Computed values

ZrHf2S4Se2 (P3m1), -1% biaxial strain in the (0001) plane
functional: PBE0
calculated energy gap: 1.63 eV

Ba2 Bi1 O6 Sc1 (P4/mmm, #123)
functional: PBE0
remark: doubtful: the step to a band edge, which was taken from another method's bands, may not hold here
calculated energy gap: 0.81 eV

In2GaAlO6 (R3), +3% uniaxial strain along [0001]
functional: HSE06@PBE
calculated energy gap: 3.36 eV

In4 S3 Te1, 2D sheet
functional: HSEsol
calculated energy gap: 2.47 eV

Co2 Cr1 Fe3 O8 (R-3m, #166), -0.75% biaxial strain in the (0001) plane
functional: DFT (PBE)
calculated energy gap: 0.00 eV

Al1 N6 Sc5 (P2/m, #10), -3% uniaxial strain along [001]
functional: DFT (PBEsol)
calculated energy gap: 0.00 eV

Ga1 Sb1 (P63mc, #186), on the lattice of InSb
functional: HSE06 hybrid DFT
calculated energy gap: 0.00 eV
observed: unstrained Ga1 Sb1 (ZnS type, F-43m): band gap = 0.7 eV (298 K)

O3 Sb1 Ti1 (Pm-3m, #221), at 4 GPa
functional: DFT-LDA
calculated energy gap: 0.00 eV

Cd1 Se1 Te1 Zn1 (P3m1, #156)
functional: GW (G0W0 from PBE)
calculated energy gap: 1.45 eV

Zr3Ge3N8 (R3)
functional: DFT (PBE)
calculated energy gap: 2.27 eV

NbNi9Al2 (P4/mmm), +0.75% uniaxial strain along [100]
functional: optB88-vdW
calculated energy gap: 0.00 eV

Hf3 N6 Ti1 Zr2 (C2/m, #12), +3.6% uniaxial strain along [001], other dimensions held
functional: DFT (PBEsol)
calculated energy gap: 0.00 eV

Ba1 Bi1 Li1 (P-62m, #189)
functional: DFT (PBEsol)
calculated energy gap: 0.49 eV

Se6 Si1 W6 Zn1 (P-6, #174), +2.25% uniaxial strain along [0001]
functional: GFN1-xTB (tight binding)
calculated energy gap: 0.00 eV

Fe3 Mo3 Si6 Zr1 (Cmm2, #35), at 10 GPa
functional: DFT (PBE)
remark: not the ground state
calculated energy gap: 0.00 eV

epsilon-HFeO2
functional: DFT (PBEsol)
calculated energy gap: 0.00 eV

half-Heusler LiZnP, +1% uniaxial strain along [001]
functional: DFT (PBE)
calculated energy gap: 1.30 eV
observed: unstrained LiZnP (F-43m): band gap = 2.04 eV (optical measurement at room temperature)

Co1 Pt2 Si4 Ti1 (Pm, #6), +0.75% uniaxial strain along [010]
functional: DFT (PBE)
calculated energy gap: 0.00 eV

B6 Sb1 (R-3m, #166)
functional: r2SCAN meta-GGA
calculated energy gap: 2.27 eV

Mg1 O2 Zn1 (P3m1, #156), +1% biaxial strain in the (0001) plane
functional: PBE+D3
calculated energy gap: 1.78 eV
observed: Mg0.5Zn0.5O (alloy): band gap = 4.5 eV (film, metastable solid solution)

O2 Zr1 (P42/nmc, #137), +3.38% shear strain between [110] and [001]
functional: GW (G0W0 from LDA)
calculated energy gap: 5.76 eV
observed: unstrained O2 Zr1 (tetragonal, P42/nmc): band gap = 5.8 eV

Cd1 S1 (F-43m, #216), on the lattice of CdSe
functional: HSE06 hybrid DFT
calculated energy gap: 1.39 eV
observed: unstrained Cd1 S1 (sphalerite, F-43m): band gap = 2.42 eV (298 K)

Ba1 Ga2 H2 (P-3m1, #164)
functional: r2SCAN meta-GGA
calculated energy gap: 0.00 eV

Tl6TeO6 (R-3), +0.75% uniaxial strain along [1-100]
functional: HSE06@PBE
calculated energy gap: 2.33 eV

O10 Ta3 V1 (Pm, #6), at 12 GPa
functional: HSE06 hybrid DFT
calculated energy gap: 2.63 eV

GeSi2O6 (C2), +3.6% biaxial strain in the (010) plane, other dimensions held
functional: DFT (PBE)
calculated energy gap: 4.20 eV

Ge3 O8 Ti1 (C2/m, #12), on the lattice of Ge3SiO8
functional: SCAN
calculated energy gap: 2.52 eV

Si2 Y1 (P6/mmm, #191), +2% biaxial strain in the (0001) plane
functional: DFT-LDA
calculated energy gap: 0.00 eV
observed: unstrained Si2 Y1 (phase not stated): band gap = 0 eV (metallic, no gap)

Sb4N3F3 (C2/m), at 12 GPa
functional: DFT (PBE)
calculated energy gap: 0.00 eV

C1 N2 Ta3 (Amm2, #38), +1.5% biaxial strain in the (010) plane, other dimensions held
functional: DFT (PBEsol)
calculated energy gap: 0.00 eV

Al1 As1 In1 Sb1 (R3m, #160), on the lattice of GaAlAsSb
functional: DFT (PBE)
calculated energy gap: 0.00 eV

Nb1 O6 Pb2 Ti1 (P4/mmm, #123), -0.75% biaxial strain in the (001) plane
functional: DFT (PBE)
calculated energy gap: 0.00 eV